Calculated properties

crystal  symmetry  case  functional  remark  result  experiment
La2TiMoN4  P-6m2  -  LDA (VWN)  -  density of states within about 0.4 eV of the Fermi level 0.258 states/eV per atom  -
TaSi3C4  No. 156  -  DFT (PBEsol)  -  density of states within about 0.4 eV of the Fermi level 0.288 states/eV per atom  -
SnGe7  P3m1  -  DFT (PBE)  -  calculated gap between filled and empty levels 0.000 eV  -
(100) PtPdGeSi surface  No. 31  5.4 Å film  DFT (PBE)  -  mean distance to the nearest neighbour 2.434 Å; distance between the film's outermost nuclei 3.674 Å; shortest distance between two atoms 2.387 Å  -
(11-20) MgZrN2 surface  No. 166  6.4 Å film  HSE06 hybrid DFT  -  calculated smallest direct gap 2.632 eV  -
2H-WS2  -  2D sheet, 2 layers  DFT-LDA  -  ionization energy 5.50 eV  WS2 (R3m): ionisation energy = 5.74 eV (film, 1 layer)
Ta2TiMoC2  No. 156  Nb substitutional on Ti (NbTi), 1 in 4  SevenNet-0 (machine-learned potential)  -  substitution energy 0.43 eV  -
GaAl2As3  -  thin (100)-oriented layer, about 8 Å thick ({110} on the underlying cubic axes), with Sb for the outermost As  DFT (PBEsol)  -  calculated band gap 0.59 eV  -
MoSeTe  R3m  S substituting for Te, 1 in 16  r2SCAN meta-GGA  doubtful: the k-points may have missed a band edge, or a crossing of bands  calculated widest gap near the Fermi level 0.876 eV; calculated gap between filled and empty levels 0.876 eV  -
CdZn5O6  P3m1  Y substituting for Zn (site 2 of 5), 1 in 15  DFT (PBE)  doubtful  substitution energy -4.04 eV  -
TiNbO4  No. 65  -  SevenNet-l3i5 (machine-learned potential)  -  volume 11.5 Å³/atom  -
Ta  Im-3m  Mo substituting for Ta, 6.25% Mo  DFT (PBE)  -  density of states within about 0.4 eV of the Fermi level 1.253 states/eV per atom  -
(100) tetragonal HfO2 surface  -  3.6 Å film  revPBE  -  electron affinity 1.98 eV  HfO2 (phase not stated): electron affinity = 2.7 eV
wurtzite CdS  -  Ag substitutional on Cd (AgCd), 1 in 18  r2SCAN meta-GGA  -  lattice constant a 4.150 Å; lattice constant c 6.778 Å; mean distance from the doped site to its 4 nearest neighbours 2.524 Å; change in volume per atom -0.479 %  -
PtNiGeSi  P21/m  (010) surface, 5.4 Å film  DFT (PBE)  -  work function 4.69 eV  -
Mg3Zn2CdTe6  P31m  -  PBE0@PBE  -  calculated band gap 2.82 eV  -
Sr2TiSnO6  No. 225  -  DFT (PBE)  -  density 5.566 g/cm³; mean distance to the nearest neighbour 2.151 Å; lattice constant a 8.054 Å; mean distance from Sr to its 3 nearest neighbours 2.848 Å  -
NaLi3I4  Pm-3m  -  LDA (VWN)  doubtful  hole mass (harmonic mean over directions) 0.690 m_e  -
Ti4PdPt3SnSi3  No. 160  -  r2SCAN meta-GGA  -  mean electron effective mass 0.65 m_e  -
Cu2ZnSnSTeSe2  P1  -  DFT (PBEsol)  -  energy of mixing from Cu2ZnSnSSe3 and Cu2ZnSnSTe3 in the P1 structure 4.335 meV/atom  -
ordered Na1.75Li0.25Se  No. 215  -  DFT (PBE)  doubtful  hole mass (harmonic mean over directions) 0.765 m_e  -
(11-20) LiNbS3 surface  No. 161  6.3 Å film  DFT (PBEsol)  -  ionization energy 6.12 eV  -
ZrMoSe2Te2  No. 156  Bi substitutional on Se (BiSe) (next to 3 Zr), 1 in 8  rev-vdW-DF2  -  substitution energy 2.28 eV  -
Ti2CN  No. 25  neutral N vacancy (VN), 32-atom cell  DFT (PBE)  -  mean outward shift of the defect site's first shell of neighbours 0.092 Å; largest shift of a host atom 0.125 Å  -